DFT results

Calculations on BaPbZr2O6 in Amm2 with r²SCAN yield a mean electron effective mass of 0.66 m_e.
Calculations on In2BiBr in Imm2 with PET-OMat-S (machine-learned potential) (remark: doubtful: it relaxed to a cell whose proportions differ from the given one's by over 8%) yield a volume of 32.4 Å³/atom.
With LDA, we obtain for InP (indium phosphide) (remark: doubtful) a static dielectric constant of 15.2. Measurements on it find a static permittivity of 12.61 (298 K, infrared).
With GGA-PBE, we obtain for Pb2TiSnO6 in P4/mmm (on the lattice of Ca2TiSnO6) a mean distance to the nearest neighbour of 2.120 Å and a mean distance from the Pb site to its 12 nearest neighbours of 2.812 Å.
Calculations on NbMoRu6 in P4/mmm (+3% biaxial strain in the (001) plane) with PET-OMat-S (machine-learned potential) yield an energy relative to the unstrained cell of 26.31 meV/atom and a mean in-plane stress, positive in tension of 9.458 GPa.
With r²SCAN, we obtain for Sc3AlN4 in P4/mmm a shear modulus (Hill average) of 171.3 GPa, a Young's modulus (Hill average) of 407.2 GPa, an elastic constant C11 of 453.7 GPa, an elastic constant C12 of 65.29 GPa and an elastic constant C13 of 127.0 GPa.
With GGA-PBE, we obtain for SrAl2ZrO6 in Imm2 (at 1.5 GPa) a longest distance from Al to its first shell of neighbours of 2.053 Å and a change in volume of -0.903 %.
Calculations on AuAgHg2 in Fm-3m (on the lattice of AuAgGa2) with GGA-PBE (remark: without LO-TO splitting) yield a highest zone-center phonon frequency of 131 cm-1.
With r²SCAN+D3(BJ), we obtain for purple plague (AuAl2) in Fm-3m (-1.6% uniaxial strain along [001]) a density of states within about 0.2 eV of the Fermi level of 0.293 states/eV per atom and a mean Fermi velocity of 11.16 10⁵ m/s.
Calculations on MgCdS2 in R3m (+3% biaxial strain in the (10-10) plane, other dimensions held) with GGA-PBEsol (remark: without LO-TO splitting) yield a highest zone-center phonon frequency of 299 cm-1.
With GGA-PBE, we obtain for BaSnHf2O6 in I-42m a computed band gap of 2.75 eV.
With LDA, we obtain for Sc8AlInN10 in P2/m (remark: doubtful: the gap is so narrow that the bands may be inverted) a hole mass (harmonic mean over directions) of 0.700 m_e.
With r²SCAN, we obtain for ZnHgSSe in P3m1 (at 1.5 GPa) a change in volume of -2.328 %.
With r²SCAN, we obtain for SnSi4C2Ge3 in Cm (+2% biaxial strain in the (001) plane) a volume of 18.0 Å³/atom.
Calculations on WTiO4 in I-4m2 (+2% biaxial strain in the (001) plane, other dimensions held) with PBEsol+U yield a density of states within about 0.2 eV of the Fermi level of 0.396 states/eV per atom, an energy relative to the unstrained cell of 18.18 meV/atom and a mean in-plane stress, positive in tension of 12.91 GPa.
Calculations on SrRuO3 (SRO) in Cmcm with WC yield a computed band gap of 0.00 eV. Experimentally, SrRuO3 (Pnma) has a band gap of 0 eV (a metal, no gap).
Calculations on GeScSbSe2Te2 in I-4m2 (+2.4% uniaxial strain along [001]) with GGA-PBE yield a computed band gap of 0.00 eV.
Calculations on TaMo3S8 in Pmm2 (-1.6% uniaxial strain along [001]) with GGA-PBE yield a density of states within about 0.4 eV of the Fermi level of 0.226 states/eV per atom.
With SevenNet-0 (machine-learned potential), we obtain for Zn4Se2TeS in Amm2 a volume of 24.2 Å³/atom.
Calculations on MgHgZn2S4 in P3m1 (P3m1 order with 40% unlike pairs) with GGA-PBE yield an energy relative to the P3m1 order with 20% unlike pairs of 0.498 meV/atom.
With GGA-PBE, we obtain for LiCuBi2S6 in R3 a lowest optical phonon at the zone centre (negative if imaginary) of 44.00 cm⁻¹.
Calculations on Ca2Cr2GeO7 in P-421m with PBE+U yield a formation energy of -2.46 eV/atom.
With LDA+U, we obtain for CdCl2-type cobalt chloride in R-3m (+1.6% uniaxial strain along [11-20]) a net magnetic moment of 1.00 μB/atom.
Calculations on NiCoSi in F-43m with GGA-PBE yield a mean Fermi velocity of 2.599 10⁵ m/s.
With GGA-PBEsol, we obtain for YCrO3 (yttrium chromite) in Pnma (remark: not the ground state) a volume of 10.8 Å³/atom.
With vdW-DF-cx, we obtain for cubic barium zirconate (-2.4% uniaxial strain along [110], other dimensions held) a computed band gap of 3.00 eV. When unstrained BaZrO3 (Pm-3m) is measured, the band gap is 5.1 eV (powder, UV-vis diffuse reflectance).
With GGA-PBEsol, we obtain for Cd3Mg5S8 in P3m1 a mean electron effective mass of 0.23 m_e.
Calculations on Mn3Co3Ga2 in R-3m (+1.2% biaxial strain in the (0001) plane) with GGA-PBE (remark: doubtful) yield a density of states within about 0.2 eV of the Fermi level of 0.646 states/eV per atom, a spin polarisation near the Fermi level of 8.75 %, a largest spin moment on one atom of 3.152 μB, an energy relative to the unstrained cell of 3.651 meV/atom and a mean in-plane stress, positive in tension of 3.971 GPa.
With GGA-PBE, we obtain for BaNiS2 in P4/nmm a density of states within about 0.2 eV of the Fermi level of 0.491 states/eV per atom.
Calculations on a sheet of SnGeRhVSe6 with GGA-PBE yield a computed smallest direct gap of 0.331 eV.
With SevenNet-l3i5 (machine-learned potential), we obtain for In2GaAl3N3As3 in Cm an elastic Debye temperature of 290.3 K.
With r²SCAN, we obtain for MgSn2CdS4 in Cmmm (at 6 GPa) a lattice constant a of 7.733 Å, a lattice constant b of 10.87 Å, a lattice constant c of 3.837 Å, a density of 5.174 g/cm³, a mean distance to the nearest neighbour of 2.689 Å and a shortest distance from Sn to its first shell of neighbours of 2.718 Å.